## cristobalite-type boron arsenate (space group I4̄), +3% biaxial strain in the (110) plane
GGA-PBEsol results
cell volume per atom: 12.1 Å³ per atom
lab value: unstrained BAsO4 (I-4): volume 11.26 Å³/atom (diffraction)

## Ba3ZrSn2O9 (space group P-3m1)
SevenNet-0+D3(BJ) (machine-learned potential) results
stiffness matrix element C44: 88.62 GPa

## Ir₂B₃C (space group Pmn2₁)
GGA-PBE results
cell volume per atom: 10.2 Å³ per atom

## HfTiSi₂ (space group P2₁/m), -1% uniaxial strain along [010]
GGA-PBE results
cell volume per atom: 16.0 Å³ per atom